{"compound": "trigonal Hf3S8Zr", "space_group": "P-3m1", "system": "Ta_Hf center (site 1 of 2), 1/9 substitution", "method": "DFT (LDA)", "remark": "doubtful: the moment doesn't fit the electron count, so bands are partly filled on this k-mesh", "M_tot per cell [Bohr magnetons]": 0.618, "highest spin moment of any atom [Bohr magnetons]": 0.202}
{"compound": "tetragonal Al4As2PSb", "space_group": "P-42m", "system": "Se_P center, 1/4 substitution", "method": "DFT-r2SCAN", "theoretical maximum bandgap in the neighbourhood of the Fermi energy [eV]": 0.925, "theoretical HOMO-LUMO energy gap ΔEHL [eV]": 0.000}
{"compound": "HfWO4", "space_group": "Cmmm", "system": "Si substituting for W, 1 in 4", "method": "DFT-PBEsol", "DOS near EF (about ±0.4 eV) [states/eV per atom]": 0.505}
{"compound": "FeB-type titanium monosilicide", "space_group": "Pnma", "method": "DFT-PBE", "remark": "doubtful: it includes the strain energy of another functional's geometry", "formation enthalpy [eV per atom]": -0.77, "experiment": "formation enthalpy = -39.2 kcal/mol (orthorhombic)"}
{"compound": "C14 zirconium dialuminide(10-10)", "space_group": "P63/mmc", "system": "9.2 Å thick film", "method": "MS2", "theoretical band gap [eV]": 0.00, "experiment": "bulk ZrAl2 (P63/mmc): band gap = 0 eV (a metal, no gap)"}
{"compound": "CdI2 (cadmium iodide)", "system": "S_I center in a sheet, in-plane strain εxx = εyy = +1%, 12.5% S", "method": "DFT (LDA)", "vacuum work function [eV]": 6.42}
{"compound": "monoclinic MgSiO3 (magnesium metasilicate)", "space_group": "C2/m", "system": "Va_Mg× center, supercell of 30 atoms", "method": "DFT-PBE", "theoretical maximum bandgap in the neighbourhood of the Fermi energy [eV]": 4.048, "theoretical HOMO-LUMO energy gap ΔEHL [eV]": 0.000, "experiment": "undoped MgSiO3 (enstatite, Pbca): band gap = 8.8 eV (300 K, normal-incidence specular reflectance)"}
{"compound": "GaP (gallium phosphide)", "system": "(110) slab, 3.9 Å thick film", "method": "DFT-PBE", "theoretical direct gap Eg,dir [eV]": 2.055, "experiment": "bulk GaP (F-43m): smallest direct gap = 2.78 eV (E0 end point of the alloy series)"}